Computed values

Q: What does DFT-PBEsol give for scandium indium nitride (Sc4InN5) in I4/mmm, No. 139?
A: The single-crystal elastic constant C44 is 146.3 GPa, the ν_VRH is 0.216, the polycrystalline longitudinal sound velocity is 8.673 km s⁻¹, the transverse acoustic velocity v_T in polycrystalline form is 5.221 km s⁻¹ and the θ_D from the mean sound velocity is 761.8 K.

Task: estimate the SevenNet-l3i5 (machine-learned potential) result for Zn2SeS in P-4m2, No. 115.
Answer: single-crystal elastic constant C44 35.45 GPa, ν_VRH 0.326, polycrystalline longitudinal sound velocity 4.647 km s⁻¹, transverse acoustic velocity v_T in polycrystalline form 2.360 km s⁻¹ and θ_D from the mean sound velocity 281.4 K

Task: estimate the DFT-PBE result for In2PSb in P3m1, No. 156 (remark: doubtful).
Answer: single-crystal elastic constant C44 18.63 GPa, ν_VRH 0.292, empirically predicted hardness H_V 3.248 GPa, polycrystalline longitudinal sound velocity 3.799 km s⁻¹, transverse acoustic velocity v_T in polycrystalline form 2.059 km s⁻¹ and θ_D from the mean sound velocity 217.1 K

Q: What does SevenNet-0 (machine-learned potential) give for FePt2Hg in P4/mmm?
A: The single-crystal elastic constant C44 is 4.17 GPa, the ν_VRH is 0.451, the polycrystalline longitudinal sound velocity is 3.001 km s⁻¹, the transverse acoustic velocity v_T in polycrystalline form is 0.899 km s⁻¹ and the θ_D from the mean sound velocity is 120.6 K.

Task: estimate the PET-OMat-S (machine-learned potential) result for europium manganese oxide (EuMnO2) in R-3m, No. 166 (remark: not the ground state).
Answer: single-crystal elastic constant C44 46.48 GPa, ν_VRH 0.330, polycrystalline longitudinal sound velocity 4.834 km s⁻¹, transverse acoustic velocity v_T in polycrystalline form 2.436 km s⁻¹ and θ_D from the mean sound velocity 338.0 K

Q: What does MACE-MPA-0 (machine-learned potential) give for CoNiCdGe in P4mm?
A: The single-crystal elastic constant C44 is 60.54 GPa, the ν_VRH is 0.334, the polycrystalline longitudinal sound velocity is 4.639 km s⁻¹, the transverse acoustic velocity v_T in polycrystalline form is 2.317 km s⁻¹ and the θ_D from the mean sound velocity is 323.0 K.

When H2MgO2 (P-3m1) is measured, the C44 is 21.7 GPa (brucite, trigonal, single crystal, 300 K, Brillouin scattering).
Task: estimate the MACE-MPA-0+D3(BJ) (machine-learned potential) result for brucite H2MgO2 in P-3m1, No. 164.
Answer: single-crystal elastic constant C44 33.72 GPa and ν_VRH 0.210

Task: estimate the PET-MAD-S 1.6 (machine-learned potential) result for Mg2HgZnTe4 in R3m.
Answer: single-crystal elastic constant C44 12.36 GPa